According to GGA-PBEsol, Mg$_\text{Ag}$ in hexagonal Co$_2$AgAl (No. 187) (1 in 9) has a density of states within about 0.4 eV of the Fermi level of 1.131 states/eV per atom. At the HSE level, a hexagonal CaPtGa(11-20) slab (No. 187) (4.3 Å film) (remark: doubtful) shows a density of states within about 0.2 eV of the Fermi level of 0.466 states/eV per atom. According to MACE-MPA-0 (machine-learned potential), trigonal Zr$_3$O (No. 163) has a volume of 18 Å³/atom. When Zr3O (R-3c) is measured, the volume is 17.83 Å³/atom (diffraction). At the r²SCAN+rVV10 level, Si$_\text{Se}$ (site 1 of 2) in 4H(b)-tantalum diselenide (1 in 24) shows a lattice constant a of 3.471 Å, a lattice constant c of 24.99 Å, a mean distance from the doped site to its 3 nearest neighbours of 2.518 Å and a change in volume per atom of -1.042 %. According to r²SCAN, a (0001) film of Mg$_3$La (about 8 Å thick, with Cd for the outermost La) has a calculated band gap of 0.0 eV. At the r²SCAN level, Si$_\text{Sb}$ (site 4 of 5) in trigonal Ga$_6$PSb$_5$ (No. 156) (1 in 15) shows a lattice constant a of 4.212 Å, a lattice constant c of 21.00 Å, a mean distance from the doped site to its 4 nearest neighbours of 2.415 Å and a change in volume per atom of -1.740 %. According to GGA-PBEsol, an orthorhombic HfPd$_6$Zn$_5$(010) slab (No. 65) (6.0 Å film) has a work function of 4.6 eV. At the GGA-PBEsol level, Mn$_\text{Ru}$ in tetragonal V$_3$Mo$_2$Ru (No. 123) (1 in 4) shows a lattice constant a of 3.004 Å, a lattice constant c of 9.047 Å, a mean distance from the doped site to its 8 nearest neighbours of 2.568 Å and a change in volume per atom of -0.842 %.